First-principles data

Formula; Space group; Case; Functional; Remark; Result; experiment
O₇Sr₂V₂; C2/m, No. 12; -; PET-MAD-S 1.6+D3(BJ) (machine-learned potential); -; atomic volume 16.2 A^3/atom; O7Sr2V2 (P41): volume 14.50 Å³/atom (diffraction)
AlCd₃O₆Sc; R3m, No. 160; -; evGW@r2SCAN; -; theoretical minimum direct band gap 2.444 eV; -
F₆OsRb; R3̄, No. 148; -; SevenNet-0 (machine-learned potential); -; atomic volume 17.2 A^3/atom; -
OsC4O4; Ibam; -; rVV10; -; atomic volume 15.6 A^3/atom; OsC4O4 (P21/c): volume 15.84 Å³/atom (diffraction)
Pb2Cl5F; I4mm; -; vdW-DF3-opt2; -; theoretical electronic band gap 1.03 eV; -
Cl₃Mo; R3̄c, No. 167; -; r2SCANh; -; atomic volume 22.6 A^3/atom; Cl3Mo (C2/c): volume 22.32 Å³/atom (diffraction)
AgCo₄Nb; F4̄3m, No. 216; -; PBEsol; -; "cell parameter a 6.636 Å; D_calc 9.923 g/cc; average distance from each atom to its closest neighbor 2.480 Å; mean bond length at the Co site for 6-fold coordination 2.346 Å"; -
ordered NaInSe₁.₅Te₀.₅; C2, No. 5; -; r²SCAN; -; atomic volume 32.1 A^3/atom; -
HI₂Nd; P6₃/mmc, No. 194; +2.25% shear strain between [11-20] and [0001]; HSE06+D3(BJ); -; maximum atom-resolved spin moment 2.845 Bohr magnetons; -
ReSSe; P2/m, No. 10; -; rVV10; without LO-TO splitting; top zone-centre optical mode 411 cm^-1; -
ordered Sn₀.₂₅Si₀.₇₅; P6̄m2, No. 187; +1% uniaxial strain along [0001]; PBEsol; -; atomic volume 23.4 A^3/atom; -
27R-CSi; -; -; r2SCAN0; -; theoretical minimum direct band gap 5.277 eV; CSi (cubic, F-43m): smallest direct gap 6.0 eV (300 K)
Hf₃InIr₆Mg₂; Immm, No. 71; -; r²SCAN; -; mean bond length at the In site for 8-fold coordination 2.802 Å; -
AlB₄Mo; P6/mmm, No. 191; -2.4% uniaxial strain along [1-100]; PBEsol; -; minimum optical phonon frequency ω_min at the Γ point (imaginary modes negative) 132.7 cm^-1; -
ordered ZnSe₀.₅Te₀.₅; Pmn2₁, No. 31; -; Stillinger-Weber (force field); -; minimum optical phonon frequency ω_min at the Γ point (imaginary modes negative) 69.09 cm^-1; -
CuSiSr; I4₁md, No. 109; -; PBEsol; -; atomic volume 21.5 A^3/atom; -
CuIrSrZn; R3m, No. 160; -0.5% uniaxial strain along [1-100]; HSE06; without LO-TO splitting; top zone-centre optical mode 233 cm^-1; -
In₅Sb₃SnTe; P1, No. 1; -2.4% uniaxial strain along [010]; PBEsol; without LO-TO splitting; top zone-centre optical mode 189 cm^-1; -
CaRuPdIn; F-43m; -; PBEsol; -; ΔEf -0.18 eV per atom; -
8H-SZn; -; -; HISS; without LO-TO splitting; top zone-centre optical mode 356 cm^-1; SZn (F-43m): highest zone-centre phonon 277.5 cm⁻¹ (16 K, Raman scattering)
MgScPtAg; F-43m; -; r2SCAN-L; -; theoretical electronic band gap 0.00 eV; -
Al₈YZr₃; R3m, No. 160; -; LDA; -; atomic volume 17.6 A^3/atom; -
CaNPZn; P4/nmm, No. 129; -; LDA; -; ΔEf -0.86 eV per atom; -
Ga6PAs5; P3m1; -; r2SCAN+D3(BJ)-ATM; -; atomic volume 22.1 A^3/atom; -
Cu2HgSnTe4; I-42m; -; mTASK; doubtful: the gap is so narrow that the bands may be crossed or inverted; theoretical minimum direct band gap 0.121 eV; -
HLiSe; Cc, No. 9; -0.8% uniaxial strain along [001]; r²SCAN; -; atomic volume 18.2 A^3/atom; -
CdPbSe₂; C2/m, No. 12; -; PBEsol; -; ΔEf -0.50 eV per atom; -
Ga₂InLaZn; Imm2, No. 44; -; PET-OMAD-S (machine-learned potential); -; atomic volume 20.8 A^3/atom; -
LaRhBiO6; P312; -; PBEsol+DMFT; -; "maximum long-time d-shell magnetic moment in the paramagnetic phase 0.695 Bohr magnetons; highest instantaneous on-site magnetic moment of the d electrons 1.432 Bohr magnetons; QP mass enhancement 2.065"; -
AuS₂Y; P2/m, No. 10; -; PBEsol; doubtful; static k value 20.1; -
Ba₂LaO₆Ta; R3̄, No. 148; +1.2% biaxial strain in the (10-10) plane; r²SCAN; -; atomic volume 16.3 A^3/atom; -
AlCTaZr; P3̄m1, No. 164; -; r²SCAN; -; atomic volume 15.7 A^3/atom; -